DFT results

With DFT-PBEsol, we obtain for Fe6Ga2C (P4/mmm) (-3.6% biaxial strain in the (100) plane, other dimensions held) an average DOS within approximately ±0.2 eV of the Fermi level of 0.916 states/eV per atom, a spin polarisation of the electronic states near the Fermi level of -31.64 %, a maximum local spin moment of 2.083 μ_B and an average in-plane stress (tensile positive) of -21.40 GPa.

With DFT (LDA), we obtain for NiCoGeSi (Pmn21, no. 31) (+2.4% uniaxial strain along [010], other dimensions held) an average DOS within approximately ±0.2 eV of the Fermi level of 0.371 states/eV per atom, an energy difference ΔE with respect to the unstrained lattice of 6.153 meV atom⁻¹ and a uniaxial normal stress (compression negative) of 6.671 GPa.

Calculations on Pd2Ge (P63/mmc) (at 4.5 GPa) with DFT-r2SCAN yield an average DOS within approximately ±0.2 eV of the Fermi level of 0.460 states/eV per atom.

With PBE+U, we obtain for Bi2RuFeO6 (R3) an average DOS within approximately ±0.2 eV of the Fermi level of 0.579 states/eV per atom, a spin polarisation of the electronic states near the Fermi level of -17.24 % and a maximum local spin moment of 4.026 μ_B.

With DFT (LDA), we obtain for BaSb2 (P21/m, no. 11) (remark: doubtful) an average DOS within approximately ±0.2 eV of the Fermi level of 0.134 states/eV per atom.

Calculations on PtMg2Li (Fm-3m, no. 225) (-1% biaxial strain in the (111) plane) with TPSS yield an average DOS within approximately ±0.2 eV of the Fermi level of 0.361 states/eV per atom and an average vF of 8.308 10⁵ m/s.

Calculations on α-titanium (+2.4% biaxial strain in the (0001) plane) with DFT-PBEsol yield an average DOS within approximately ±0.2 eV of the Fermi level of 1.094 states/eV per atom, an average vF of 2.658 10⁵ m/s, an energy difference ΔE with respect to the unstrained lattice of 9.797 meV atom⁻¹ and an average in-plane stress (tensile positive) of 4.602 GPa.

With DFT-r2SCAN, we obtain for Co2GePd2Si5 (P4mm, no. 99) an average DOS within approximately ±0.2 eV of the Fermi level of 0.469 states/eV per atom.

Calculations on cubic perovskite NbSrO3 (-0.75% biaxial strain in the (001) plane) with DFT-PBE yield an average DOS within approximately ±0.2 eV of the Fermi level of 0.246 states/eV per atom, an energy difference ΔE with respect to the unstrained lattice of 1.750 meV atom⁻¹ and an average in-plane stress (tensile positive) of -2.776 GPa.

With SCAN, we obtain for Ga3N2As (I-4m2, no. 119) (-1.5% biaxial strain in the (100) plane) an average DOS within approximately ±0.2 eV of the Fermi level of 0.067 states/eV per atom.

With r2SCAN+rVV10, we obtain for VZrN2 (R-3m, no. 166) (at 2 GPa) an average DOS within approximately ±0.2 eV of the Fermi level of 0.481 states/eV per atom and an average vF of 4.331 10⁵ m/s.

Calculations on TaW4CN4 (P-6m2) (+1% biaxial strain in the (0001) plane) with DFT-PBE (remark: doubtful: the k-mesh, or the interpolation on it, may be too coarse) yield an average DOS within approximately ±0.2 eV of the Fermi level of 0.395 states/eV per atom.

With DFT-PBE, we obtain for MoW7 (P-4m2, no. 115) (+0.8% uniaxial strain along [001]) an average DOS within approximately ±0.2 eV of the Fermi level of 0.327 states/eV per atom, an energy difference ΔE with respect to the unstrained lattice of 1.620 meV atom⁻¹ and a uniaxial normal stress (compression negative) of 4.112 GPa.

Calculations on NiCo2Pd (P4/mmm, no. 123) with DFT-r2SCAN yield an average DOS within approximately ±0.2 eV of the Fermi level of 0.807 states/eV per atom, an average vF of 3.839 10⁵ m/s, a spin polarisation of the electronic states near the Fermi level of -64.52 % and a maximum local spin moment of 2.007 μ_B.

Calculations on TaVSe5 (I4mm) (at 8 GPa) with DFT-PBEsol yield an average DOS within approximately ±0.2 eV of the Fermi level of 0.558 states/eV per atom.

With DFT-PBE, we obtain for InLaSb (I41md, no. 109) an average DOS within approximately ±0.2 eV of the Fermi level of 0.438 states/eV per atom.

Calculations on BaCuO2 (Cmcm) with DFT-PBEsol yield an average DOS within approximately ±0.2 eV of the Fermi level of 0.170 states/eV per atom.

With DFT-PBEsol, we obtain for D022 niobium trialuminide (+1.2% uniaxial strain along [001]) an average DOS within approximately ±0.2 eV of the Fermi level of 0.137 states/eV per atom, an energy difference ΔE with respect to the unstrained lattice of 1.765 meV atom⁻¹ and a uniaxial normal stress (compression negative) of 3.180 GPa.

With DFT-r2SCAN, we obtain for WHfN2 (P-6m2, no. 187) (-1.5% uniaxial strain along [1-100]) an average DOS within approximately ±0.2 eV of the Fermi level of 0.319 states/eV per atom, an energy difference ΔE with respect to the unstrained lattice of 2.056 meV atom⁻¹ and a uniaxial normal stress (compression negative) of -3.909 GPa.

With DFT (LDA), we obtain for thorium diantimonide (ThSb2) (P4/nmm, no. 129) (-0.75% biaxial strain in the (110) plane) an average DOS within approximately ±0.2 eV of the Fermi level of 0.383 states/eV per atom.

Calculations on fcc cobalt (started as fcc) with DFT (LDA) yield an average DOS within approximately ±0.2 eV of the Fermi level of 1.165 states/eV per atom, an average vF of 3.669 10⁵ m/s, a spin polarisation of the electronic states near the Fermi level of -66.08 %, a maximum local spin moment of 1.601 μ_B and a ΔE vs. BCC of -117.4 meV atom⁻¹. As measured, Co (cubic close-packed (fcc), nanocrystalline, Fm-3m) has an ordered moment of 1.8 μB (film, 21.6 nm, for Co, 300 K, SQUID magnetometry).

Calculations on HfZr2Ti2N5 (R3m) (+2.4% biaxial strain in the (0001) plane) with DFT-PBEsol yield an average DOS within approximately ±0.2 eV of the Fermi level of 0.356 states/eV per atom, an energy difference ΔE with respect to the unstrained lattice of 17.89 meV atom⁻¹ and an average in-plane stress (tensile positive) of 10.81 GPa.

Calculations on Sn2AsI (Pmc21, no. 26) with DFT (LDA) yield an average DOS within approximately ±0.2 eV of the Fermi level of 0.215 states/eV per atom.

Calculations on ReTa (Cmmm, no. 65) (+1% uniaxial strain along [010]) with DFT (LDA) yield an average DOS within approximately ±0.2 eV of the Fermi level of 0.525 states/eV per atom, an average vF of 7.061 10⁵ m/s, an energy difference ΔE with respect to the unstrained lattice of 1.646 meV atom⁻¹ and a uniaxial normal stress (compression negative) of 3.223 GPa.

Calculations on Co3Ru2Nb (P3m1, no. 156) with DFT-PBEsol yield an average DOS within approximately ±0.2 eV of the Fermi level of 1.159 states/eV per atom, a spin polarisation of the electronic states near the Fermi level of -7.11 % and a maximum local spin moment of 1.255 μ_B.

Calculations on Si3C2Sn (P3m1, no. 156) (at 6 GPa) with DFT (LDA) yield an average DOS within approximately ±0.2 eV of the Fermi level of 0.281 states/eV per atom.

Calculations on a sheet of NbS2 with DFT-r2SCAN yield an average DOS within approximately ±0.2 eV of the Fermi level of 0.890 states/eV per atom and an in-plane ⟨Y2D⟩ of 91.90 N/m.

Calculations on Nb2CGe MAX phase (P63/mmc, no. 194) with DFT-PBEsol yield an average DOS within approximately ±0.2 eV of the Fermi level of 0.397 states/eV per atom.

With DFT-PBEsol, we obtain for Nb4ZrC2N3 (R3m, no. 160) (+1.6% biaxial strain in the (0001) plane) an average DOS within approximately ±0.2 eV of the Fermi level of 0.410 states/eV per atom, an energy difference ΔE with respect to the unstrained lattice of 7.989 meV atom⁻¹ and an average in-plane stress (tensile positive) of 7.263 GPa.

With DFT-r2SCAN, we obtain for Hg2Pt (P4/mmm, no. 123) an average DOS within approximately ±0.2 eV of the Fermi level of 0.322 states/eV per atom and an average vF of 9.559 10⁵ m/s.

With rSCAN, we obtain for Si5C3 (Pm, no. 6) (+1% uniaxial strain along [100]) an average DOS within approximately ±0.2 eV of the Fermi level of 0.124 states/eV per atom.

With DFT-PBEsol, we obtain for PdCoFe2 (Cmmm, no. 65) (+2% biaxial strain in the (010) plane, other dimensions held) an average DOS within approximately ±0.2 eV of the Fermi level of 0.756 states/eV per atom, a spin polarisation of the electronic states near the Fermi level of -56.86 %, a maximum local spin moment of 2.847 μ_B and an average in-plane stress (tensile positive) of 7.232 GPa.